DFT results

* YCl₃ (C2/m): RPBE ΔHf -2.31 eV per atom [measured: formation enthalpy -1000 kJ/mol (single crystal, 298 K)]
* monoclinic WO2 (P21/c): HSE06+D3 W spin moment 0.00 μB
* Li₂SO₄·H₂O (P2₁): PBE0 ΔHf -1.72 eV per atom [measured: formation enthalpy -411.57 kcal/mol for Li2SO4(H2O) (298 K)]
* rock-salt RbCl (Fm3̄m): r2SCAN+rVV10 E_coh 3.35 eV per atom [measured: cohesive energy 639 kJ/mol (heats of formation)]
* ZnCr2O4 (Fd-3m): B3LYP stiffness matrix element C33 279 GPa, stiffness matrix element C44 99.8 GPa, stiffness matrix element C66 99.8 GPa
* iseite (Mn₂Mo₃O₈): vdW-DF3-opt2 a 5.793 Å, unit-cell parameter c 10.113 Å [measured: a = 5.797 Å (Zn2Mo3O8 type, hexagonal)]
* cotunnite-type CaH2 (Pnma): r2SCANh a 5.888 Å, lattice parameter b 3.555 Å, unit-cell parameter c 6.759 Å [measured: a = 5.945, b = 3.592, c = 6.805 Å (powder X-ray diffraction, on the paper's own axes)]
* B₄C (Cm): HSEsol average volume per atom 7.1 Å^3/atom